Formula	Space group	Case	expt.	Functional	Calculated min. direct gap [eV]
Li₃Sb	Fm3̄m, No. 225	-	Li3Sb (Fm-3m): smallest direct gap = 3.1 eV (film, optical)	r²SCAN	2.948
CdHgPBr	Pmm2, No. 25	at 8 GPa	-	B3LYP	2.693
ordered Sn₀.₇₅Ge₀.₂₅O₂	I4̄2m, No. 121	-	-	HSE06@PBE	2.366
wurtzite AlAs	P63mc	-	AlAs (zincblende, F-43m): smallest direct gap = 3.02 eV (300 K, earlier measurement quoted from literature)	PBEsol+D3(BJ)	1.873